First-principles data

With SCAN, we obtain for a sheet of C (carbon) (+4.8% uniaxial strain in its plane, at right angles to a shortest lattice vector) an E$_{strained}$ − E$_{unstrained}$ of 61.02 meV per atom and a uniaxial stress as force per unit width (positive for tension) of 15.45 N/m.

With BLYP, we obtain for CoNi2B3 (space group Amm2) an electronic DOS in a window of about ±0.4 eV centered on the Fermi energy of 0.434 states/eV per atom.

With LDA, we obtain for 1T-platinum ditelluride an electronic DOS in a window of about ±0.2 eV centered on the Fermi energy of 0.424 states/eV per atom, an average Fermi velocity of 6.074 10⁵ m/s, an unscreened plasma energy averaged over polarisation directions of 5.079 eV, an in-plane Drude plasma frequency of 5.293 eV, a bare c-axis plasma frequency ω$_{p}$,c of 4.623 eV and a bulk resistivity × MFP, directional mean of 14.88 10⁻¹⁶ Ω m². Experimentally, PtTe2 (P-3m1) has a plasma energy of 3.43 eV (in the basal plane, 10 K, Drude-Lorentz fit to infrared conductivity) and a plasma energy of 3.43 eV (in the basal plane, at 10 K, from infrared reflectivity, on a single crystal).

With SevenNet-0 (machine-learned potential), we obtain for BaPbZr$_{2}$O$_{6}$ (space group Amm2, orthorhombic) a lowest zone-center optical phonon frequency (negative if imaginary) of -41.73 1/cm.

Calculations on MgCdZn2Se4 (space group Pm) with PBEsol yield a ΔH$_{f}$ of -0.71 eV per atom.

With PBE, we obtain for Ni$_{4}$S$_{5}$F$_{3}$ (space group Imm2, orthorhombic) a magnetic moment of 0.25 μB/atom.

Calculations on NbVReWS$_{8}$ (space group Pmm2, orthorhombic) with r2SCAN+D3(BJ) yield a mean atomic volume of 17.8 Å3/atom.

Calculations on RuCoAl$_{2}$ (space group P4/mmm, tetragonal) (+1% uniaxial strain along [110]) with r2SCAN yield a calculated E$_{gap}$ of 0.00 eV.

With SevenNet-l3i5+D3(BJ) (machine-learned potential), we obtain for Cu$_{10}$Hg$_{2}$Sb$_{4}$S$_{13}$ (space group I$\bar{4}$2m, tetragonal) (-2% biaxial strain in the (001) plane) an E$_{strained}$ − E$_{unstrained}$ of 2.823 meV per atom and an average in-plane stress (σ$_{xx}$ + σ$_{yy}$)/2 (tensile > 0) of -1.175 GPa.

Calculations on AlIn$_{3}$P$_{4}$ (space group P$\bar{4}$3m, cubic) with PET-OMat-S (machine-learned potential) yield a mean atomic volume of 24.9 Å3/atom.

With PBE, we obtain for Cd3AlGaSnO8 (space group Cm) (-1% biaxial strain in the (010) plane) a CBM effective mass of 0.18 mₑ.

With SevenNet-0 (machine-learned potential), we obtain for Cs$_{2}$Pb$_{2}$Br$_{3}$Cl$_{3}$ (space group R$\bar{3}$m, rhombohedral) (-1% biaxial strain in the (0001) plane) a mean atomic volume of 40.3 Å3/atom.

With PBEsol, we obtain for V$_{3}$W (space group Fm$\bar{3}$m, cubic) a theoretical density of 10.29 g/cc, a mean nearest-neighbour (NN) spacing of 2.604 Å, a lattice parameter along the a axis of 6.013 Å and a ⟨d$_{NN}$⟩ (W site, 8-fold coordination) of 2.604 Å.

Calculations on Ga$_{2}$InBN$_{4}$ (space group Pm, monoclinic) with SevenNet-l3i5 (machine-learned potential) yield a ΔH$_{f}$ of -0.24 eV per atom.

Calculations on RuFe (space group Cmmm, orthorhombic) with PBE yield a lattice parameter along the a axis of 2.855 Å, a unit cell dimension b of 4.376 Å, a cell length c of 4.232 Å, a theoretical density of 9.855 g/cc and a mean nearest-neighbour (NN) spacing of 2.553 Å.

With SCAN, we obtain for ScInN$_{2}$ (space group P$\bar{4}$m2, tetragonal) a mean atomic volume of 15.0 Å3/atom.

With PBEsol, we obtain for tetragonal PTO (+1.6% biaxial strain in the (001) plane) a lattice parameter along the a axis of 3.937 Å, a cell length c of 4.048 Å, a theoretical density of 8.022 g/cc, a mean nearest-neighbour (NN) spacing of 2.016 Å, a smallest first-neighbour distance of lead of 2.530 Å and a distance from lead to the furthest atom in its first coordination sphere of 2.812 Å. Experiment gives unstrained PbTiO3 (P4mm) a density of 7.9 g/cm³ (single crystal). Experiment gives unstrained PbTiO3 (tetragonal perovskite, P4mm) a = 3.902, c = 4.156 Å (single crystal, 298 K, neutron diffraction).

Calculations on Pr$_{2}$SnAu$_{2}$ (space group P4/mbm, tetragonal) with PET-OMat-S (machine-learned potential) yield an elastic constant C$_{44}$ of 29.22 GPa, a Voigt-Reuss-Hill Poisson ratio ν$_{VRH}$ of 0.328, a v$_{L}$ (polycrystal) of 3.206 km s⁻¹, a transverse acoustic velocity v$_{T}$ in polycrystalline form of 1.621 km s⁻¹ and an elastic Debye temperature θ$_{D}$ of 181.8 K.

Calculations on HfSiO4 (space group P-4m2) with PBE yield a ΔH$_{f}$ of -2.59 eV per atom. As measured, HfSiO4 (hafnon (zircon structure), I41/amd) has a formation enthalpy of -2050.6 kJ/mol (298 K, drop solution calorimetry).

Calculations on ZrWN$_{2}$ (space group P4/mmm, tetragonal) (at 4.5 GPa) with PBEsol yield a calculated E$_{gap}$ of 0.00 eV.

Calculations on Sc$_{3}$InGaN$_{5}$ (space group Cm, monoclinic) (-2.4% biaxial strain in the (001) plane) with PBEsol yield an E$_{strained}$ − E$_{unstrained}$ of 17.09 meV per atom and an average in-plane stress (σ$_{xx}$ + σ$_{yy}$)/2 (tensile > 0) of -10.29 GPa.

Calculations on CuInW$_{2}$O$_{8}$ (space group C2/c, monoclinic) (-0.5% biaxial strain in the (001) plane) with AM05 yield a calculated minimum vertical band gap of 0.743 eV.

With PBEsol, we obtain for KLaTe2 (space group R-3m) (-2% uniaxial strain along [1-100]) a lowest zone-center optical phonon frequency (negative if imaginary) of 88.34 1/cm, a direction-averaged optical dielectric constant of 6.587 and a n$_{∞}$ (orientational average) of 2.567.

With r2SCAN, we obtain for LaYTa$_{2}$O$_{8}$ (space group C2, monoclinic) (+1.5% biaxial strain in the (001) plane, other dimensions held) an E$_{strained}$ − E$_{unstrained}$ of 5.348 meV per atom and an average in-plane stress (σ$_{xx}$ + σ$_{yy}$)/2 (tensile > 0) of 4.199 GPa.

With PBE, we obtain for Al$_{5}$NP$_{2}$As$_{2}$ (space group R3m, rhombohedral) a theoretical density of 3.038 g/cc, a mean nearest-neighbour (NN) spacing of 2.269 Å, a lattice parameter along the a axis of 3.816 Å, a cell length c of 46.89 Å and an average distance from the Al site to its first coordination shell of 2.340 Å.

Calculations on MgH$_{4}$O$_{2}$Cl$_{2}$ (space group C2/m, monoclinic) (+3.38% shear strain between [001] and [010]) with PBE yield an E$_{strained}$ − E$_{unstrained}$ of 0.192 meV per atom and a shear stress τ of 0.140 GPa.

Calculations on FeN (space group P63/mmc) with PBE yield an electronic DOS in a window of about ±0.2 eV centered on the Fermi energy of 0.551 states/eV per atom, an average Fermi velocity of 3.756 10⁵ m/s, a spin polarisation in the vicinity of the Fermi level of -37.08 % and a max. atomic spin moment m$_{s}$ of 1.576 μB.

Calculations on HfZrTi$_{2}$N$_{4}$ (space group Pmmm, orthorhombic) (-1.2% biaxial strain in the (100) plane) with SevenNet-l3i5 (machine-learned potential) yield an E$_{strained}$ − E$_{unstrained}$ of 4.876 meV per atom and an average in-plane stress (σ$_{xx}$ + σ$_{yy}$)/2 (tensile > 0) of -6.025 GPa.

With PBE, we obtain for MgAgAs-type ScAuSn (remark: doubtful: the gap is so narrow that the bands may be crossed or inverted) a calculated minimum vertical band gap of 1.243 eV.

Calculations on BaSrTi2O6 (space group P4/mmm) (+1.5% biaxial strain in the (100) plane) with PET-OMat-S (machine-learned potential) yield an E$_{strained}$ − E$_{unstrained}$ of 5.404 meV per atom and an average in-plane stress (σ$_{xx}$ + σ$_{yy}$)/2 (tensile > 0) of 4.416 GPa.

Calculations on Pb2TiSnO6 (space group Pmm2) (at 6 GPa) with MACE-MPA-0 (machine-learned potential) yield a mean atomic volume of 13.0 Å3/atom.

Calculations on WMoN$_{2}$ (space group P3m1, trigonal) (-2% biaxial strain in the (0001) plane) with PBE yield a lattice parameter along the a axis of 5.618 Å, a cell length c of 5.791 Å, a theoretical density of 12.92 g/cc, a mean nearest-neighbour (NN) spacing of 2.148 Å, a smallest first-neighbour distance of nitrogen of 2.134 Å and a distance from nitrogen to the furthest atom in its first coordination sphere of 2.218 Å.